Calculated properties

Task: estimate the HSE06 result for Li3Zr4Pt4In3Sn (R3m).
Answer: calculated VBM–CBM gap 1.41 eV

Task: estimate the HSE06 result for Pt3MgO6 (C2/m, #12).
Answer: calculated VBM–CBM gap 2.47 eV

Task: estimate the r2SCAN result for NaH (F-43m).
Answer: calculated VBM–CBM gap 4.05 eV

Task: estimate the HSE06 result for AuK4I3 (Cmmm, #65).
Answer: calculated VBM–CBM gap 3.69 eV

Measurements on CoSbS (phase not stated) find a band gap of 0.69 eV (from high-temperature resistivity, resistivity Arrhenius fit).
Q: What does HSE06 give for cobalt sulfoantimonide (P213, #198)?
A: The calculated VBM–CBM gap is 1.40 eV.

Task: estimate the r²SCANh result for ZnGe5As2 (P-4m2, #115).
Answer: calculated VBM–CBM gap 0.16 eV

Q: What does r2SCAN give for Al8Zn9Na2 (P63/mmc, #194)?
A: The calculated VBM–CBM gap is 0.00 eV.

Q: What does HSE06 give for VTi2CrO5N (P1, #1)?
A: The calculated VBM–CBM gap is 1.25 eV.

Q: What does HSE06 give for AlNOF4 (Cmcm)?
A: The calculated VBM–CBM gap is 4.51 eV.

Task: estimate the HSE06 result for Cs3SrSiS4I (P21/c).
Answer: calculated VBM–CBM gap 4.12 eV

Task: estimate the r2SCAN result for Sn2Ti6O (P-3m1, #164).
Answer: calculated VBM–CBM gap 0.00 eV

Task: estimate the DD-r²SCANH with spin-orbit coupling result for InZn2PSe2 (Imm2, #44).
Answer: calculated VBM–CBM gap 2.18 eV

Task: estimate the r²SCAN+U result for LiMnAlF6 (P321).
Answer: calculated VBM–CBM gap 5.27 eV

Task: estimate the HSE06 result for GaZn4LiN4 (C2, #5).
Answer: calculated VBM–CBM gap 1.31 eV

Task: estimate the HSE06 result for BaB6O4N4 (Pmna, #53) (no spin).
Answer: calculated VBM–CBM gap 4.74 eV

Task: estimate the HSE06 result for VCuLi2Se4 (P-42m, #111).
Answer: calculated VBM–CBM gap 2.01 eV

Task: estimate the DD-RSH-CAM with spin-orbit coupling result for Cs4Te2Se3S (Pm).
Answer: calculated VBM–CBM gap 2.44 eV

Task: estimate the GW (G0W0 from HSE06) result for BiPt2Sc2Sb (F-43m, #216) (start: HSE06).
Answer: calculated VBM–CBM gap 0.34 eV

Q: What does r2SCAN give for AlSbO4 (Cmm2)?
A: The calculated VBM–CBM gap is 0.14 eV.

Task: estimate the HSE06 result for SnNH3Br2 (Cm, #8).
Answer: calculated VBM–CBM gap 3.26 eV

Task: estimate the HSE06 result for Te5S (C2, #5).
Answer: calculated VBM–CBM gap 0.90 eV

Q: What does r2SCAN give for PtNi2Co3 (Cmmm, #65)?
A: The calculated VBM–CBM gap is 0.00 eV.

Task: estimate the HSE06 result for CrGa5Mn4Ag5Te15 (Cm, #8).
Answer: calculated VBM–CBM gap 0.92 eV

Task: estimate the DD-r²SCANH result for MgAl2SiP4 (Cm).
Answer: calculated VBM–CBM gap 2.72 eV

Q: What does r2SCAN give for CrFeB8 (P21/c)?
A: The calculated VBM–CBM gap is 0.00 eV.

Task: estimate the HSE06 result for Al2SiB2 (Pnma).
Answer: calculated VBM–CBM gap 0.39 eV

Task: estimate the r2SCAN result for Ti2AlNi4Li5O12 (C2, #5).
Answer: calculated VBM–CBM gap 2.44 eV

Experimentally, Be2SiO4 (R-3) has a band gap of 8.5 eV (single crystal, 300 K, estimate from VUV reflection and luminescence excitation spectra).
Q: What does HSE06 give for beryllium orthosilicate (P-42m, #111)?
A: The calculated VBM–CBM gap is 8.01 eV.

Task: estimate the HSE06 result for Zn2ThAcSiAsO2 (P4mm, #99) (remark: without spin-orbit coupling).
Answer: calculated VBM–CBM gap 0.10 eV

Task: estimate the HSE06 result for PtSiS (P213, #198).
Answer: calculated VBM–CBM gap 1.99 eV

Task: estimate the HSE06 result for Be6SiO8 (I-42m, #121).
Answer: calculated VBM–CBM gap 8.51 eV

Q: What does r2SCAN give for B2O3NH3 (P1, #1)?
A: The calculated VBM–CBM gap is 5.73 eV.